DFT results

When Cs₂CdGeO₄ in I-4 is calculated with DFT-HSE06, the V/N is 19.8 Å³/atom.
We ran optPBE-vdW on ScSCl in Pmmn and found that its V/N is 23.7 Å³/atom.
When SnGeSeTe in R3m (-2% biaxial strain in the (10-10) plane) is calculated with mBEEF, the V/N is 26.5 Å³/atom.
In the lab, PbCu2O2 (C2/c) shows a volume of 15.08 Å³/atom (diffraction). When PbCu₂O₂ in I4₁/amd is calculated with MACE-MPA-0 (machine-learned potential), the V/N is 15.4 Å³/atom.
In experiments on C9H6CrO3 (P21/m), the volume is 11.10 Å³/atom (100 K, diffraction). When C₉H₆CrO₃ in P2₁/m is calculated with r2SCAN+D3(BJ), the V/N is 10.7 Å³/atom.
Measurements on C6H11I3N2O (P21/c) find a volume of 13.64 Å³/atom (150 K, diffraction). We ran DFT-HSE06 on C₆H₁₁I₃N₂O in P2₁/c and found that its V/N is 16.1 Å³/atom.
We ran DFT-r2SCAN on Ti₃Sn in Pm-3m and found that its V/N is 18.0 Å³/atom.
We ran HSEsol on Ni₅PbGe in P4/mmm and found that its V/N is 12.7 Å³/atom.
We ran rev-vdW-DF2 on PdSiS₄ in P2/m and found that its V/N is 18.4 Å³/atom.
When Cu₅PO₄Te in P4/nmm is calculated with AM05, the V/N is 12.9 Å³/atom.
When GeSi₁₀C₅ in P3m1 (at 12 GPa) is calculated with SevenNet-0 (machine-learned potential), the V/N is 12.0 Å³/atom.
We ran DFT-r2SCAN on MoCu₃Se₄ in P-43m and found that its V/N is 22.0 Å³/atom.
When MgPbSe₂ in C2/m is calculated with DFT-PBEsol, the V/N is 24.4 Å³/atom.
When V₂FeGa in Ama2 is calculated with MACE-MPA-0 (machine-learned potential), the V/N is 12.7 Å³/atom.
We ran DFT-PBEsol on MnPtCu₂ in P4/mmm (at 7.5 GPa) and found that its V/N is 12.4 Å³/atom.
When CuCoNiSn₂ in P3m1 is calculated with SG4, the V/N is 15.4 Å³/atom.
We ran DFT-HSE06 on Ca₂InBi₅ in I4/mmm and found that its V/N is 29.9 Å³/atom.
In the lab, unstrained CuAlS2 (I-42d) shows a volume of 18.38 Å³/atom (diffraction). When chalcopyrite CuAlS2 in I-42d (-0.5% biaxial strain in the (001) plane) is calculated with DFT-r2SCAN, the V/N is 18.3 Å³/atom.
We ran DFT-HSE06 on Sr₂Ga₂Bi in Cmmm and found that its V/N is 29.6 Å³/atom.
When Hg₇Se₅Te₂ in R3m is calculated with Stillinger-Weber (force field), the V/N is 29.7 Å³/atom.
When TiRu (Pm-3m) is measured, the volume is 14.47 Å³/atom (diffraction). We ran BEEF-vdW on CsCl-type TiRu and found that its V/N is 14.7 Å³/atom.
Measurements on Co3Sn2S2 (R-3m) find a volume of 15.54 Å³/atom (diffraction). When Co3Sn2S2 in R-3m is calculated with DFT (LDA), the V/N is 14.7 Å³/atom.
When Ta₅Mn₂ in C2/m is calculated with DFT-r2SCAN, the V/N is 15.9 Å³/atom.
We ran DFT-PBEsol on SnGe2SSe2 in Imm2 and found that its V/N is 22.5 Å³/atom.